Computed values

monoclinic SnO (tin oxide) (space group No. 12) was studied in LDA, where its density of states within about 0.2 eV of the Fermi level equals 0.184 states/eV per atom.

Within GGA-PBEsol, B2 AgMg (space group Pm-3m) is found to have a density of states within about 0.2 eV of the Fermi level of 0.274 states/eV per atom, a mean Fermi velocity of 13.28 10⁵ m/s, a shear modulus (Hill average) of 30.56 GPa, a Young's modulus (Hill average) of 80.55 GPa, an elastic constant C11 of 89.53 GPa and an elastic constant C12 of 65.88 GPa. Experimentally, it has a C11 of 83.8 GPa (beta', single crystal, 300 K) and a C12 of 56.35 GPa (single crystal, 300 K, ultrasonic pulse-echo).

Within LDA, CsKWF6 (space group F-43m) is found to have a density of states within about 0.2 eV of the Fermi level of 1.618 states/eV per atom.

rock-salt ZrN (space group Fm-3m) (-3% biaxial strain in the (001) plane) was studied in RPBE, where its density of states within about 0.2 eV of the Fermi level equals 0.330 states/eV per atom, its mean Fermi velocity equals 10.03 10⁵ m/s, its energy relative to the unstrained cell equals 43.51 meV/atom and its mean in-plane stress, positive in tension equals -20.37 GPa.

Within revTPSS, orthorhombic Ti-Ta compound TiTa (space group No. 65) is found to have a density of states within about 0.2 eV of the Fermi level of 1.633 states/eV per atom and a mean Fermi velocity of 3.808 10⁵ m/s.

Within LDA, rhombohedral Pd3NiTe4 (palladium nickel telluride) (space group No. 160) is found to have a density of states within about 0.2 eV of the Fermi level of 0.538 states/eV per atom.

Within GGA-PBEsol, monoclinic HfIr2NiSi4 (hafnium iridium nickel silicide) (space group No. 6) is found to have a density of states within about 0.2 eV of the Fermi level of 0.468 states/eV per atom.

Within GGA-PBEsol, monoclinic Sb2RuFeO6 (space group No. 12) (external pressure of 20 GPa) is found to have a density of states within about 0.2 eV of the Fermi level of 0.744 states/eV per atom and a spin polarisation near the Fermi level of -37.32 %.

α-Sn was studied in r2SCAN+SOC, where its density of states within about 0.2 eV of the Fermi level equals 0.041 states/eV per atom.

orthorhombic WTiO4 (tungsten titanium oxide) (space group No. 65) (+2.25% shear, axes [100] and [010]) was studied in PBE+U, where its density of states within about 0.2 eV of the Fermi level equals 0.653 states/eV per atom, its energy relative to the unstrained cell equals 0.798 meV/atom and its shear stress equals 1.013 GPa.

Within GGA-PBEsol, Na3N (space group P6/mmm) (remark: doubtful) is found to have a density of states within about 0.2 eV of the Fermi level of 0.102 states/eV per atom.

Within GGA-PBEsol, hexagonal Pt2SbAs (space group No. 187) ((0001) in-plane biaxial strain of +1%) (remark: doubtful: the average over energy may be far from the value at the Fermi level itself, and can even change the other way) is found to have a density of states within about 0.2 eV of the Fermi level of 0.468 states/eV per atom.

Within GGA-PBE, hexagonal Au-Pd-In compound AuPdIn (space group No. 194) is found to have a density of states within about 0.2 eV of the Fermi level of 0.324 states/eV per atom.

Within PW91, L21 MnCo2Si is found to have a density of states within about 0.2 eV of the Fermi level of 0.300 states/eV per atom, a mean Fermi velocity of 5.193 10⁵ m/s, a spin polarisation near the Fermi level of 99.67 % and a largest spin moment on one atom of 2.896 μB. When it is measured, the ordered moment is 3.57 μB (Heusler, for Mn).

Within GGA-PBEsol, ZrSi2Ge3 (space group I-4m2) is found to have a density of states within about 0.2 eV of the Fermi level of 0.493 states/eV per atom.

Within PBE+D3(BJ), monoclinic Te (space group No. 12) is found to have a density of states within about 0.2 eV of the Fermi level of 0.514 states/eV per atom and an energy relative to the P3121 structure of 23.71 meV/atom.

tetragonal Li-Ag compound LiAg3 (space group No. 139) was studied in r²SCAN, where its density of states within about 0.2 eV of the Fermi level equals 0.280 states/eV per atom and its mean Fermi velocity equals 11.24 10⁵ m/s.

Within TPSS, monoclinic Co-In-Bi compound Co3In2Bi2 (space group No. 12) is found to have a density of states within about 0.2 eV of the Fermi level of 0.712 states/eV per atom, a spin polarisation near the Fermi level of -27.84 % and a largest spin moment on one atom of 1.461 μB.

AlNbZr2H6 (space group Amm2) (at 1.5 GPa) was studied in LAK, where its density of states within about 0.2 eV of the Fermi level equals 0.257 states/eV per atom.

trigonal Si3C2Ge (space group No. 156) was studied in TPSS, where its density of states within about 0.2 eV of the Fermi level equals 0.242 states/eV per atom.

Within GGA-PBE, cubic RuSi (ruthenium silicide) (space group No. 225) (remark: doubtful) is found to have a density of states within about 0.2 eV of the Fermi level of 0.332 states/eV per atom.

Within LAK, Sn2PbSi5 (space group Pm) (+3.6% biaxial strain in the (001) plane) is found to have a density of states within about 0.2 eV of the Fermi level of 0.015 states/eV per atom.

Within GGA-PBEsol, tetragonal K2BiNbO6 (potassium bismuth niobium oxide) (space group No. 123) (remark: doubtful) is found to have a density of states within about 0.2 eV of the Fermi level of 0.170 states/eV per atom.

PtOS (space group P4/nmm) was studied in optB88-vdW, where its density of states within about 0.2 eV of the Fermi level equals 0.617 states/eV per atom.